DFT results

Q: What does r2SCAN+U give for MnHAsO₄ (P2₁/m)?
A: The maximum on-site magnetic moment is 4.15 μB, the magnetization is 0.00 T and the energy advantage of parallel spin alignment over the best alternative arrangement is -67 meV per magnetic atom.

Task: estimate the r2SCAN meta-GGA result for Ti₂UN₂ (P-3m1).
Answer: maximum on-site magnetic moment 1.14 μB, magnetization 0.07 T, unsigned degree of spin polarisation at EF 39 % and energy advantage of parallel spin alignment over the best alternative arrangement 69 meV per magnetic atom

Q: What does r2SCAN+U+rVV10 give for CoI₆ (I4₁/a)?
A: The maximum on-site magnetic moment is 2.55 μB, the magnetization is 0.00 T and the energy advantage of parallel spin alignment over the best alternative arrangement is -4 meV per magnetic atom.

Task: estimate the r2SCAN+U result for TiFeCsO₄ (I-4).
Answer: maximum on-site magnetic moment 3.76 μB, magnetization 0.00 T and energy advantage of parallel spin alignment over the best alternative arrangement -8 meV per magnetic atom

Task: estimate the r2SCAN meta-GGA result for Mn₂LuKO₆ (Cmmm).
Answer: maximum on-site magnetic moment 2.36 μB, magnetization 0.00 T and energy advantage of parallel spin alignment over the best alternative arrangement -83 meV per magnetic atom

Q: What does r2SCAN+U give for CrAgF₃ (C2/c)?
A: The maximum on-site magnetic moment is 3.08 μB, the magnetization is 0.00 T and the energy advantage of parallel spin alignment over the best alternative arrangement is -11 meV per magnetic atom.

Task: estimate the r2SCAN+rVV10 result for LaI2 (F-43m) (remark: the magnetic order is undecided).
Answer: maximum on-site magnetic moment 0.18 μB, magnetization 0.04 T, unsigned degree of spin polarisation at EF 39 % and energy advantage of parallel spin alignment over the best alternative arrangement 7 meV per magnetic atom

Task: estimate the r2SCAN meta-GGA result for MnRhGe (P-62m).
Answer: maximum on-site magnetic moment 3.91 μB, unsigned degree of spin polarisation at EF 29 % and energy advantage of parallel spin alignment over the best alternative arrangement 55 meV per magnetic atom

Q: What does r2SCAN+rVV10 give for MnK₃H₅ (I4/mcm)?
A: The maximum on-site magnetic moment is 3.39 μB, the magnetization is 0.00 T and the energy advantage of parallel spin alignment over the best alternative arrangement is -25 meV per magnetic atom.

Task: estimate the r2SCAN meta-GGA result for Cr₃B₄ (Immm).
Answer: maximum on-site magnetic moment 1.05 μB, magnetization 0.00 T, unsigned degree of spin polarisation at EF 0.0 % and energy advantage of parallel spin alignment over the best alternative arrangement -5 meV per magnetic atom

Q: What does r2SCAN+U give for CrEuO₃ (Pnma)?
A: The maximum on-site magnetic moment is 6.07 μB, the magnetization is 0.00 T and the energy advantage of parallel spin alignment over the best alternative arrangement is -9 meV per magnetic atom.

Q: What does DFT (PBE) give for GdCs₅O₄ (I-4)?
A: The maximum on-site magnetic moment is 6.74 μB, the magnetization is 0.27 T and the energy advantage of parallel spin alignment over the best alternative arrangement is 0.0 meV per magnetic atom.

Task: estimate the HSE06 hybrid DFT result for MnO (Cmc2₁).
Answer: maximum on-site magnetic moment 4.01 μB, magnetization 0.00 T and energy advantage of parallel spin alignment over the best alternative arrangement -202 meV per magnetic atom
When MnO (Fm-3m) is measured, the ordered moment is 5 μB (for Mn, neutron diffraction).

Q: What does r2SCAN+U give for Fe3Te3O14 (P1) (remark: the magnetic order is undecided)?
A: The maximum on-site magnetic moment is 3.92 μB, the magnetization is 0.21 T and the energy advantage of parallel spin alignment over the best alternative arrangement is -75 meV per magnetic atom.

Q: What does r2SCAN meta-GGA give for Mn₃Ti₃BP₂ (P-62m)?
A: The maximum on-site magnetic moment is 2.29 μB, the magnetization is 0.00 T, the unsigned degree of spin polarisation at EF is 0.0 % and the energy advantage of parallel spin alignment over the best alternative arrangement is -27 meV per magnetic atom.

Q: What does r2SCAN meta-GGA give for 12R-NbMn₃Ba₄O₁₂?
A: The maximum on-site magnetic moment is 2.96 μB and the magnetization is 0.44 T.

Q: What does r2SCAN meta-GGA give for GdRu4Si4 (P4/nmm)?
A: The maximum on-site magnetic moment is 7.06 μB, the magnetization is 0.62 T, the unsigned degree of spin polarisation at EF is 2 % and the energy advantage of parallel spin alignment over the best alternative arrangement is 0.0 meV per magnetic atom.

Task: estimate the DFT (PBE) result for perovskite PdRbF₃.
Answer: maximum on-site magnetic moment 0.90 μB, magnetization 0.00 T and energy advantage of parallel spin alignment over the best alternative arrangement -85 meV per magnetic atom

Task: estimate the r2SCAN meta-GGA result for AgCu6O8 (Fm-3m).
Answer: maximum on-site magnetic moment 0.36 μB, magnetization 0.01 T, unsigned degree of spin polarisation at EF 3 % and energy advantage of parallel spin alignment over the best alternative arrangement -6.4 meV per magnetic atom

Task: estimate the HSE06 hybrid DFT result for 2H-MnBaO₃ (P6₃/mmc).
Answer: maximum on-site magnetic moment 2.54 μB, magnetization 0.00 T and energy advantage of parallel spin alignment over the best alternative arrangement -122 meV per magnetic atom
Measurements on MnBaO3 (P63/mmc) find an ordered moment of 1.31 μB (for Mn, 1.7 K, neutron powder diffraction).

Q: What does r2SCAN meta-GGA give for K2LaIrO6 (Fm-3m)?
A: The maximum on-site magnetic moment is 0.69 μB, the magnetization is 0.00 T, the unsigned degree of spin polarisation at EF is 0.0 % and the energy advantage of parallel spin alignment over the best alternative arrangement is -20 meV per magnetic atom.

Q: What does r2SCAN meta-GGA give for FeCeSiH (P4/nmm)?
A: The maximum on-site magnetic moment is 2.41 μB, the magnetization is 0.00 T, the unsigned degree of spin polarisation at EF is 0.0 % and the energy advantage of parallel spin alignment over the best alternative arrangement is -48 meV per magnetic atom.

Q: What does r2SCAN meta-GGA give for Co₄MnNb₃B₂ (P4/mbm)?
A: The maximum on-site magnetic moment is 1.14 μB, the magnetization is 0.39 T and the unsigned degree of spin polarisation at EF is 70 %.

Q: What does r2SCAN meta-GGA give for Ti6CdPb (Amm2)?
A: The maximum on-site magnetic moment is 1.02 μB, the magnetization is 0.00 T, the unsigned degree of spin polarisation at EF is 0.0 % and the energy advantage of parallel spin alignment over the best alternative arrangement is -8 meV per magnetic atom.